Computed values

With r²SCAN+SOC, we obtain for trigonal Al₂MoTi₅C₄ (P3m1, trigonal) a formation enthalpy of -0.84 eV/atom.
Calculations on rhombohedral InNa₂SbBr₆ (R3, rhombohedral) with MS2 (remark: doubtful: it includes the strain energy of another functional's geometry) yield a formation enthalpy of -1.08 eV/atom.
With PBEsol+D3, we obtain for hexagonal CaH₂ (relaxed from P63/mmc) a formation enthalpy of -0.73 eV/atom. Experimentally, CaH2 (Pnma) has a formation enthalpy of -181 kJ/mol.
With PBEsol, we obtain for rhombohedral CdSn₄STe₄ (R3m, rhombohedral) a formation enthalpy of -0.31 eV/atom.
Calculations on PdPt2In3 (P-3m1) with PBEsol yield a formation enthalpy of -0.45 eV/atom.
With r²SCAN, we obtain for trigonal Mg₆Ca₂SrSb₆ (P3̄1m, trigonal) a formation enthalpy of -0.89 eV/atom.
With HSE06+D3(BJ), we obtain for InBr2Cl (P1) a formation enthalpy of -1.22 eV/atom.
Calculations on trigonal K₂SiH₆ with RPA@r²SCAN yield a formation enthalpy of -0.21 eV/atom.